DFT results

- rhombohedral Al4C3 [R-3m, rhombohedral]: derived from r2SCAN and from AFQMC on cohesion (with the RPA's size correction) volumetric cohesive energy from auxiliary-field quantum Monte Carlo 0.4806 eV/Å³
- triclinic Rb2Sb4S7(110) surface [P-1, triclinic]: r2SCAN+rVV10 γ_surf 0.28 J m⁻²
- orthorhombic AlSiCN [Pmc21, orthorhombic]: r2SCAN meta-GGA shear modulus G 151 GPa, E 366 GPa
- trigonal GeSb4Se4 [P-3m1, trigonal]: optB86b-vdW cell volume per atom 27.0 A^3/atom
- gamma-Mg2GeO4(100) surface: r2SCAN meta-GGA γ_surf 1.66 J m⁻²
- monoclinic Li3Cu(CO3)(PO4) [P21/m, monoclinic]: r2SCAN+U volumetric mass density 3.10 g/cc, energy above the convex hull of competing phases 39 meV per atom
- monoclinic Be2Ge2As3P(110) surface [C2, monoclinic]: r2SCAN meta-GGA γ_surf 1.04 J m⁻²
- orthorhombic BaSi6ON8 [Imm2, orthorhombic]: diffusion Monte Carlo on cohesion (with LDA's fixed nodes) DMC atomization energy per atom 6.06 eV atom⁻¹
- Li2BaSiTe4 [I-42m], (310) surface: r2SCAN meta-GGA γ_surf 0.38 J m⁻²
- triclinic CoC4H2O4·3H2O [P-1, triclinic]: r2SCAN+rVV10 (remark: the magnetic order is undecided) net spin moment 0.15 μB/atom
- cubic W2Co21B6(110) surface [Fm-3m, cubic]: r2SCAN meta-GGA γ_surf 2.96 J m⁻²
- trigonal Cd5Te4S [P3m1, trigonal]: HSE06 hybrid DFT theoretical bandgap 1.04 eV
- orthorhombic CoHPO3·H2O [Pca21, orthorhombic]: r2SCAN+U+rVV10 bulk modulus 54 GPa
- orthorhombic In2Te3 [Imm2, orthorhombic]: r2SCAN+rVV10 volumetric mass density 5.65 g/cc, energy above the convex hull of competing phases 9 meV per atom, energy of cohesion 2.97 eV atom⁻¹; vs observed: In2Te3 (F-43m): cohesive energy = 2.72 eV per atom (heats of formation); In2Te3 (sphalerite, F-43m): density = 5.8 g/cm³ (high-temperature form)
- tetragonal Li8Bi2Te [I4/mmm, tetragonal]: r2SCAN meta-GGA shear modulus G 23 GPa, E 54 GPa
- GdFeO3 [Pnma]: r2SCAN meta-GGA theoretical bandgap 1.67 eV; vs observed: band gap = 2.18 eV (powder, UV-vis diffuse reflectance)
- tetragonal Ba3AlO5(110) surface [I4/mcm, tetragonal]: r2SCAN meta-GGA γ_surf 0.71 J m⁻²
- (HPOCl3)(AsF6) [Pnma]: r2SCAN+rVV10 volumetric mass density 2.68 g/cc, energy above the convex hull of competing phases 80 meV per atom, energy of cohesion 3.47 eV atom⁻¹
- orthorhombic MoMnP(210) surface [Pnma, orthorhombic]: r2SCAN meta-GGA work function φ 4.43 eV
- SbTe [P-3m1]: the RPA on the volume (on r2SCAN's orbitals) equilibrium volume V0 within the random phase approximation (RPA) 32.00 A^3/atom
- orthorhombic CrB4 [Pnnm, orthorhombic]: r2SCAN meta-GGA volumetric mass density 4.34 g/cc, energy above the convex hull of competing phases -61 meV per atom, energy of cohesion 5.92 eV atom⁻¹, density of states at the Fermi energy 0.07 per eV per atom; vs observed: density = 4.25 g/cm³ (theoretical density)
- monoclinic InSbTe3 [P21/m, monoclinic]: r2SCAN+rVV10 net spin moment 0.00 μB/atom
- monoclinic Bi2Te3 [C2/m, monoclinic]: rev-vdW-DF2 heat of formation -0.16 eV atom⁻¹; vs observed: Bi2Te3 (R-3m): formation enthalpy = -79.21 kJ/mol (powder, 298 K, EMF of concentration cells)
- orthorhombic Mo3CoB3 [Cmcm, orthorhombic]: r2SCAN+DMFT at 600 K with a fixed double counting spectral weight on magnetic ions normalised to the total at the poorer edge of the DMFT energy gap, assigned 0 if there is no gap or a broad band sets it 0.00 %
- MgAl2Te4 [I-4]: HSE06 hybrid DFT theoretical bandgap 2.93 eV
- chalcopyrite CuAlS2 [I-42d]: r2SCAN+rVV10 cell volume per atom 18.2 A^3/atom; vs observed: volume = 18.57 Å³/atom (diffraction)
- rhombohedral CrMoF6 [R-3, rhombohedral]: the RPA on the spins' coupling (on r2SCAN+U's orbitals) E_AFM − EFM (RPA) -15 meV per magnetic atom, exchange coupling J through a single anion (RPA) -2.5 meV
- monoclinic MgBe2Se3 [Cc, monoclinic]: derived from diffusion Monte Carlo on cohesion (with LDA's fixed nodes) and from the RPA on formation and cohesion (on r2SCAN's orbitals) RPA underestimation of the cohesive energy 0.21 eV atom⁻¹
- orthorhombic BiCl3 [Pnma, orthorhombic]: r2SCAN+rVV10 net spin moment 0.00 μB/atom
- tetragonal Zr3TiCu2 [P4mm, tetragonal]: r2SCAN meta-GGA net spin moment 0.00 μB/atom
- orthorhombic Mn8Si2B3 [Pmmn, orthorhombic]: r2SCAN meta-GGA bulk modulus 152 GPa
- cubic Cs2CoF6 [Fm-3m, cubic]: r2SCAN meta-GGA cell volume per atom 19.3 A^3/atom; vs observed: volume = 19.68 Å³/atom (diffraction)